At the SCAN level, hcp ruthenium metal in P63/mmc, no. 194 (external pressure of 1.5 GPa) shows an electronic DOS in a window of about ±0.2 eV centered on the Fermi energy of 0.719 states/eV per atom and a Fermi-surface average of v_F of 7.262 10⁵ m/s.
According to DFT (PBEsol), delta′-NbN in P63/mmc (-1% biaxial strain in the (0001) plane) has an electronic DOS in a window of about ±0.2 eV centered on the Fermi energy of 0.191 states/eV per atom, a Fermi-surface average of v_F of 4.658 10⁵ m/s, a polarization-averaged intraband plasma energy of 3.380 eV, a ħω_p,ab of 3.161 eV, a c-axis Drude plasma frequency of 3.780 eV and an orientation-averaged ρλ product of 21.67 10⁻¹⁶ Ω m². Experiment gives NbN (Fm-3m) a plasma energy of 7.17 eV (film, 295 K, Drude-Lorentz fit to published optical spectra) and a plasma energy of 8.89 eV (film, Drude-Lorentz fit to a published dielectric function).
According to optB86b-vdW, fcc iridium in Fm-3m, no. 225 (-1.5% isotropic strain within the (001) plane) has an electronic DOS in a window of about ±0.2 eV centered on the Fermi energy of 0.914 states/eV per atom, a Fermi-surface average of v_F of 7.926 10⁵ m/s, a polarization-averaged intraband plasma energy of 10.71 eV, a ħω_p,ab of 10.63 eV, a c-axis Drude plasma frequency of 10.86 eV and an orientation-averaged ρλ product of 3.655 10⁻¹⁶ Ω m². As measured, Ir (Fm-3m) has a product of resistivity and mean free path of 3.8 10⁻¹⁶ Ω m² (film, 295 K, by Fuchs' model, Fuchs-Sondheimer fit of resistivity against thickness).
According to DFT-LDA, Mo3Ag in Pm-3m, no. 221 has an electronic DOS in a window of about ±0.2 eV centered on the Fermi energy of 0.612 states/eV per atom and a Fermi-surface average of v_F of 6.289 10⁵ m/s.
At the RPBE level, Li3Al2 in R-3m, no. 166 (keeping the Li3In2 lattice) shows an electronic DOS in a window of about ±0.2 eV centered on the Fermi energy of 0.238 states/eV per atom.
At the DFT (PBE) level, TaAlN2 in P3m1, no. 156 shows an electronic DOS in a window of about ±0.2 eV centered on the Fermi energy of 0.510 states/eV per atom and a Fermi-surface average of v_F of 3.054 10⁵ m/s.
According to DFT (PBEsol), HfZrCAs in P4/mmm, no. 123 has an electronic DOS in a window of about ±0.2 eV centered on the Fermi energy of 0.323 states/eV per atom, a Fermi-surface average of v_F of 7.315 10⁵ m/s, a G_VRH of 107.2 GPa, a Young's modulus (Voigt–Reuss–Hill average) of 265.6 GPa, an elastic constant C11 of 308.0 GPa and an elastic constant C12 of 147.7 GPa.
At the DFT (PBEsol) level, fcc Ca in Fm-3m shows an electronic DOS in a window of about ±0.2 eV centered on the Fermi energy of 1.245 states/eV per atom, a polarization-averaged intraband plasma energy of 4.114 eV and an orientation-averaged ρλ product of 11.80 10⁻¹⁶ Ω m².
At the DFT (PBEsol) level, anti-rutile dititanium nitride shows an electronic DOS in a window of about ±0.2 eV centered on the Fermi energy of 0.475 states/eV per atom, a polarization-averaged intraband plasma energy of 3.908 eV, a ħω_p,ab of 3.174 eV, a c-axis Drude plasma frequency of 5.066 eV, an orientation-averaged ρλ product of 12.63 10⁻¹⁶ Ω m² and a product of resistivity and electron mean free path in the ab plane of 19.47 10⁻¹⁶ Ω m².
At the WC level, SrAl2Ge2 in P-3m1, no. 164 (keeping the SrAl2Si2 lattice) shows an electronic DOS in a window of about ±0.2 eV centered on the Fermi energy of 0.118 states/eV per atom.
According to PBE+D3(BJ), CaAl2Ge2 in P-3m1 has an electronic DOS in a window of about ±0.2 eV centered on the Fermi energy of 0.116 states/eV per atom.
According to DFT (PBEsol), ZrAu2 in I4/mmm, no. 139 has an electronic DOS in a window of about ±0.2 eV centered on the Fermi energy of 0.541 states/eV per atom, a Fermi-surface average of v_F of 2.479 10⁵ m/s, a G_VRH of 36.28 GPa, a Young's modulus (Voigt–Reuss–Hill average) of 101.5 GPa, an elastic constant C11 of 179.7 GPa and an elastic constant C12 of 176.1 GPa.